DFT results

## Hg2S2Te3Zn3 in R3m, #160, (10-10) plane strained biaxially by +1%
GGA-PBEsol results
remark: without LO-TO splitting
highest-frequency Γ mode without LO–TO splitting: 308 cm^-1

## diamond-cubic Ge in Fd-3m, #227
GGA-PBEsol results
remark: without LO-TO splitting
highest-frequency Γ mode without LO–TO splitting: 285 cm^-1
lab value: highest zone-centre phonon = 300.7 cm⁻¹ (diamond, single crystal, 298 K, Raman scattering)

## 2H-Se2W in P63/mmc, #194, (0001) plane strained biaxially by +3%
rVV10 results
remark: without LO-TO splitting
highest-frequency Γ mode without LO–TO splitting: 279 cm^-1
lab value: unstrained Se2W (P63/mmc): highest zone-centre phonon = 310 cm⁻¹ (resonant Raman scattering)

## Ga3In3P4Sb2 in P3m1, #156, lattice parameters set to In3Ga3As4Sb2 values
GGA-PBEsol results
remark: without LO-TO splitting
highest-frequency Γ mode without LO–TO splitting: 327 cm^-1

## Hg6S3Se2Te in P3m1, #156, lattice parameters set to Cd6S3Se2Te values
r2SCAN meta-GGA results
remark: without LO-TO splitting
highest-frequency Γ mode without LO–TO splitting: 272 cm^-1

## Ba2BiNbO6 (barium bismuth niobium oxide) in R-3, #148, (0001) plane strained biaxially by -1%
r2SCAN+D3(BJ)-ATM results
remark: without LO-TO splitting
highest-frequency Γ mode without LO–TO splitting: 771 cm^-1

## Al3AsInN3 in P3m1, #156
GGA-PBEsol results
remark: without LO-TO splitting
highest-frequency Γ mode without LO–TO splitting: 721 cm^-1

## ScGaAl2N4 in P3m1, +0.5% uniaxial strain along [0001]
GGA-PBEsol results
remark: without LO-TO splitting
highest-frequency Γ mode without LO–TO splitting: 756 cm^-1

## RbBaHgSb (rubidium barium mercury antimonide) in F-43m, #216
r2SCAN meta-GGA results
remark: without LO-TO splitting
highest-frequency Γ mode without LO–TO splitting: 95 cm^-1

## CsLi2F3 in I4/mmm
r2SCAN meta-GGA results
remark: without LO-TO splitting
highest-frequency Γ mode without LO–TO splitting: 436 cm^-1

## PtTe (platinum telluride) in R-3m, #166
rVV10 results
remark: without LO-TO splitting
highest-frequency Γ mode without LO–TO splitting: 161 cm^-1
lab value: PtTe (R-3m): highest zone-centre phonon = 185.1 cm⁻¹ (film, Raman)

## As2In3Sb in Pmn21, #31
r2SCAN meta-GGA results
remark: without LO-TO splitting
highest-frequency Γ mode without LO–TO splitting: 221 cm^-1

## MoPt in P4/mmm
HSE06 hybrid DFT results
remark: without LO-TO splitting
highest-frequency Γ mode without LO–TO splitting: 192 cm^-1

## Ge3N8PbSi2 in R3m, #160
GGA-PBEsol results
remark: without LO-TO splitting
highest-frequency Γ mode without LO–TO splitting: 924 cm^-1

## BeZn2Te3 (beryllium zinc telluride) in Imm2, #44
GGA-PBEsol results
remark: without LO-TO splitting
highest-frequency Γ mode without LO–TO splitting: 452 cm^-1

## MgNb2Rh3 intermetallic in P4/mmm, #123
HISS results
remark: without LO-TO splitting
highest-frequency Γ mode without LO–TO splitting: 308 cm^-1

## TiPtCoAl intermetallic in F-43m, #216
r2SCAN meta-GGA results
remark: not the ground state; without LO-TO splitting
highest-frequency Γ mode without LO–TO splitting: 307 cm^-1

## Hg3Mg5S5Se3 in P3m1, #156
r2SCAN meta-GGA results
remark: without LO-TO splitting
highest-frequency Γ mode without LO–TO splitting: 389 cm^-1

## Rb2NaTlI4 in P2/m
HSE06 hybrid DFT results
remark: without LO-TO splitting
highest-frequency Γ mode without LO–TO splitting: 104 cm^-1

## V4Cr intermetallic in I4/m, #87
GGA-PBEsol results
remark: without LO-TO splitting
highest-frequency Γ mode without LO–TO splitting: 283 cm^-1

## Ni2B (nickel boride) in I4/mcm, #140, under 8 GPa
PET-OMat-S (machine-learned potential) results
remark: without LO-TO splitting
highest-frequency Γ mode without LO–TO splitting: 514 cm^-1

## Al2BGaN4 in I-4, #82
PET-MAD-S 1.6 (machine-learned potential) results
remark: without LO-TO splitting
highest-frequency Γ mode without LO–TO splitting: 802 cm^-1

## ZnO in P42/mnm
r2SCAN+D3(BJ)-ATM results
remark: without LO-TO splitting
highest-frequency Γ mode without LO–TO splitting: 593 cm^-1
lab value: ZnO (P63mc): highest zone-centre phonon = 552 cm⁻¹ (the silent B1 mode, at 10 K, by inelastic neutron scattering, on a single crystal)

## AgBi3S6 (silver bismuth sulfide) in P-1, #2, under uniaxial strain of -0.8% in the [010] direction
GGA-PBEsol results
remark: without LO-TO splitting
highest-frequency Γ mode without LO–TO splitting: 337 cm^-1